NaTi₂BiO₆ (space group R3, No. 146) was studied in r²SCAN (remark: without LO-TO splitting), where its ω_max(Γ) equals 817 cm-1.
Ba2Ni3S5 (space group Cmmm) was studied in r²SCAN (remark: without LO-TO splitting), where its ω_max(Γ) equals 377 cm-1.
Within HSE06, V2Mn (space group I4/mmm) (-1% biaxial strain in the (110) plane) (remark: without LO-TO splitting) is found to have an ω_max(Γ) of 406 cm-1.
CuAlBr₄ (cuprous aluminum tetrabromide) (space group I-4, No. 82) was studied in r²SCAN (remark: without LO-TO splitting), where its ω_max(Γ) equals 386 cm-1.
Within r²SCAN, infinite-layer CaFeO₂ (space group P4/mmm, No. 123) (remark: without LO-TO splitting) is found to have an ω_max(Γ) of 574 cm-1.
CsYIn2Br6 (space group R3) was studied in HSE06 (remark: without LO-TO splitting), where its ω_max(Γ) equals 176 cm-1.
Within r²SCAN, ScRhIr₂ (space group P4/mmm, No. 123) (remark: without LO-TO splitting) is found to have an ω_max(Γ) of 252 cm-1.
Within r²SCAN, Be₂CuAlTe₄ (space group I-42m, No. 121) (remark: without LO-TO splitting) is found to have an ω_max(Γ) of 466 cm-1.
Within PBEsol, MgCu₂SiTe₄ (space group I-42m, No. 121) (remark: without LO-TO splitting) is found to have an ω_max(Γ) of 352 cm-1.
SrBaAsCl (space group R3m) was studied in PBEsol (remark: without LO-TO splitting), where its ω_max(Γ) equals 158 cm-1.
Within PBEsol, ordered Ge₀.₄Si₀.₆ (space group R-3m, No. 166) (remark: without LO-TO splitting) is found to have an ω_max(Γ) of 488 cm-1.
MgF2 (space group Pa-3) (at 2 GPa) was studied in r²SCAN (remark: without LO-TO splitting), where its ω_max(Γ) equals 486 cm-1. As measured, MgF2 (rutile, P42/mnm) at ambient pressure has a highest zone-centre phonon of 511.2 cm⁻¹ (single crystal, 300 K, Raman spectroscopy).
Within r²SCAN, Bi₂TlO₄F (space group C2/m, No. 12) (remark: without LO-TO splitting) is found to have an ω_max(Γ) of 480 cm-1.
Within r²SCAN, ordered GaAs₀.₈Sb₀.₂ (space group I-4m2, No. 119) (remark: without LO-TO splitting) is found to have an ω_max(Γ) of 273 cm-1.
AgAsCO (space group P2₁/m, No. 11) was studied in LDA (remark: without LO-TO splitting), where its ω_max(Γ) equals 1940 cm-1.
rhombohedral potassium metaniobate (space group R3m, No. 160) was studied in MACE-MPA-0 (machine-learned potential) (remark: without LO-TO splitting), where its ω_max(Γ) equals 572 cm-1. Experiment gives it a highest zone-centre phonon of 600 cm⁻¹ (A1(TO) frequency).
Within PET-OMAD-S (machine-learned potential), MgRhAgGa (space group F-43m, No. 216) (remark: without LO-TO splitting) is found to have an ω_max(Γ) of 285 cm-1.
Within vdW-DF2, antiperovskite Ca₃SnO ((111) plane strained biaxially by -0.75%) (remark: without LO-TO splitting) is found to have an ω_max(Γ) of 290 cm-1.
In4BPAs4 (space group Imm2) was studied in PET-OMat-S (machine-learned potential) (remark: without LO-TO splitting), where its ω_max(Γ) equals 488 cm-1.
Within r²SCAN, Ga₃AlPAs₃ (space group Pmm2, No. 25) (remark: without LO-TO splitting) is found to have an ω_max(Γ) of 418 cm-1.
ordered Zr₀.₅Hf₀.₅N (space group Pmma, No. 51) was studied in PBEsol (remark: without LO-TO splitting), where its ω_max(Γ) equals 653 cm-1.
Within r²SCAN, EuMn₂Sb₂ (space group P3m1, No. 156) (remark: without LO-TO splitting) is found to have an ω_max(Γ) of 203 cm-1.
Fr₂Cs₃RbH₆ (space group Cm, No. 8) was studied in r²SCAN (remark: without LO-TO splitting), where its ω_max(Γ) equals 715 cm-1.
Ba2Mg3Si (space group R-3m) was studied in SevenNet-0 (machine-learned potential) (remark: without LO-TO splitting), where its ω_max(Γ) equals 196 cm-1.
Within r²SCAN, MgCd2ZnS4 (space group P-42m) (remark: without LO-TO splitting) is found to have an ω_max(Γ) of 341 cm-1.
Within PBEsol, Ir5Pt (space group Cmmm) (remark: without LO-TO splitting) is found to have an ω_max(Γ) of 199 cm-1.
La₂PtAl₃ (space group R-3m, No. 166) (at p = 0.5 GPa) was studied in PBEsol (remark: without LO-TO splitting), where its ω_max(Γ) equals 323 cm-1.
Within PET-OMAD-S (machine-learned potential), Ga₃Al₅As₄Sb₄ (space group R3m, No. 160) (remark: without LO-TO splitting) is found to have an ω_max(Γ) of 354 cm-1.
MgSe (magnesium selenide) (space group Pmmn, No. 59) was studied in PBEsol (remark: without LO-TO splitting), where its ω_max(Γ) equals 334 cm-1.
WC-type ruthenium monoboride ((10-10) plane strained biaxially by -2%) was studied in PBEsol (remark: without LO-TO splitting), where its ω_max(Γ) equals 595 cm-1.
Within r2SCAN+D3(BJ), 1T-PtS2 (space group P-3m1) (+2.25% shear strain between [1-100] and [0001]) (remark: without LO-TO splitting) is found to have an ω_max(Γ) of 346 cm-1. When PtS2 (P-3m1) is measured, the highest zone-centre phonon is 343 cm⁻¹ (film, Raman).
Ta2Nb2CN (space group P3m1) (-2% biaxial strain in the (11-20) plane) was studied in PBEsol (remark: without LO-TO splitting), where its ω_max(Γ) equals 700 cm-1.